First-principles data

tetragonal PbAtF [P4/nmm, #129]
functional: r²SCAN+rVV10
computed band gap: 1.82 eV

Sn0.636Si0.364Se2 [P-3m1, #164], random mixed crystal
functional: HSE06 hybrid DFT
computed band gap: 1.05 eV

W0.5Mo0.5S2 [P63/mmc, #194], random mixed crystal
functional: HSE06 hybrid DFT
computed band gap: 1.53 eV
expt.: undoped W0.5Mo0.5S2 (alloy, P63/mmc): band gap = 1.4 eV (photoluminescence at ambient conditions)

YNb0.9Ta0.1O4 [C2/c, #15], random mixed crystal
functional: HSE06 hybrid DFT
computed band gap: 5.25 eV

Cu2ZnGeTe4 [I-4]
functional: r²SCAN+rVV10
computed band gap: 0.00 eV

Pb0.633Zn0.367Te [Fm-3m], random alloy
functional: HSE06 hybrid DFT
remark: The cell didn't keep the structure that is given, since its atoms moved up to 1.5 Å from their sites, so its values are those of a distorted form
computed band gap: 1.40 eV

MgZnSe (11.1% Mg) [F-43m, #216], random mixed crystal
functional: HSE06 hybrid DFT
computed band gap: 2.58 eV

Hf0.1Zr0.9S3 [P21/m, #11], random mixed crystal
functional: HSE06 hybrid DFT
computed band gap: 1.97 eV